Simulation summary

| Compound | Space group | System | experimental value | Method | Remark | Result |
|---|---|---|---|---|---|---|
| Al2ScN3 | No. 156 | - | - | LDA (VWN) | - | calculated band gap 2.84 eV |
| MoSeTe | No. 187 | - | - | optB88-vdW | - | volume 23.9 Å³ per atom |
| rock-salt hafnium nitride | No. 225 | -2.4% (001) biaxial strain, out-of-plane dimension fixed | unstrained HfN (Fm-3m): band gap = 0 eV (a metal, no gap) | r²SCAN | - | calculated band gap 0.00 eV |
| GaAlP2 | No. 160 | - | - | GGA-PBE | - | bulk modulus 80 GPa |
| Sc3In5N8 | No. 111 | - | - | SevenNet-l3i5 (machine-learned potential) | - | volume 15.5 Å³ per atom |
| Ga3PAs2 | Pmm2 | +3% biaxial strain in the (100) plane | - | GLLB-SC | - | hole mass (harmonic mean over directions) 0.124 m_e |
| Al2Zn3Pd3 | No. 25 | under 9 GPa | - | GGA-PBE | - | longest distance from Pd to its first shell of neighbours 2.806 Å; change in volume -6.062 % |
| rock-salt tin monophosphide | - | - | - | GGA-PBE | - | mean Fermi velocity 13.48 10⁵ m/s; shear modulus (Hill average) 42.72 GPa; Young's modulus (Hill average) 107.0 GPa; elastic constant C11 159.7 GPa; elastic constant C12 28.44 GPa; elastic constant C44 31.83 GPa |
| GaIn2N3 | No. 156 | +1.5% shear deformation between [1-100] and [0001] | - | GFN1-xTB (tight binding) | - | energy relative to the unstrained cell 0.320 meV/atom; shear stress 0.420 GPa |
| bismuth antimonate | No. 65 | - | BiSbO4 (C2/c): static permittivity = 19.3 (powder, microwave dielectric measurement) | GGA-PBE | - | static permittivity 23.7 |
| PtZrGe | No. 216 | - | - | PW91 | - | bulk modulus 144 GPa |
| zinc sulphate | No. 216 | under 4.5 GPa | - | PET-OMat-S (machine-learned potential) | without LO-TO splitting | top optical phonon 1172 cm⁻¹ |
| MgP2TiS6 | - | sheet | - | r²SCAN | not the ground state | ionization potential 4.80 eV |
| MgCd5Te6 | No. 12 | - | - | r²SCAN | - | energy of formation -0.49 eV per atom |
| HfZr2NbN4 | R3m | +0.75% uniaxial strain along [0001] | - | GGA-PBEsol | - | lattice constant a 3.173 Å; lattice constant c 31.32 Å; density 9.303 g/cm³; mean distance to the nearest neighbour 2.235 Å; shortest distance from Nb to its first shell of neighbours 2.216 Å; longest distance from Nb to its first shell of neighbours 2.244 Å |
| TiHfPb2O6 | No. 225 | (001) biaxial strain, ε = -1.5% | - | GGA-PBEsol | - | density 9.639 g/cm³; mean distance to the nearest neighbour 2.119 Å; shortest distance from Ti to its first shell of neighbours 1.919 Å; longest distance from Ti to its first shell of neighbours 1.981 Å; strain normal to the (001) plane 1.071 % |
| WO3 | P4/nmm | -1.5% biaxial strain in the (001) plane | - | PET-OMat-S (machine-learned potential) | - | energy relative to the unstrained cell 9.622 meV/atom; mean in-plane stress, positive in tension -7.171 GPa |
| Zr2PbBaO6 | No. 25 | - | - | PBEsol+U | doubtful | hole mass (harmonic mean over directions) 1.692 m_e |
| W2Ta3C5 | No. 166 | under 2 GPa | - | r2SCAN+rVV10 | doubtful | density of states within about 0.2 eV of the Fermi level 0.312 states/eV per atom |
| dicobalt germanide | No. 62 | (010) biaxial strain, ε = +1% | - | vdW-DF2 | - | density of states within about 0.4 eV of the Fermi level 0.999 states/eV per atom; spin polarisation near the Fermi level -26.18 %; largest spin moment on one atom 0.668 μB |
| SnZnO2 | No. 99 | - | - | PBE+D3(BJ) | doubtful: the cell is unstable against strain in DFT | elastic constant C11 90.69 GPa; elastic constant C12 83.88 GPa; elastic constant C13 9.61 GPa; elastic constant C33 20.40 GPa; elastic constant C44 -5.14 GPa |
| zinc metasilicate | No. 12 | uniaxially strained by +3% along [010] | - | LAK | - | calculated smallest direct gap 3.491 eV |
| Ta2ZrHfO8 | No. 21 | - | - | GGA-PBEsol | doubtful: it includes the strain energy of another functional's geometry | energy of formation -2.97 eV per atom |
| ZnMg3O4 | No. 12 | (001) biaxial strain, ε = -3.6% | - | rigid-ion Morse (force field) | - | volume 9.0 Å³ per atom |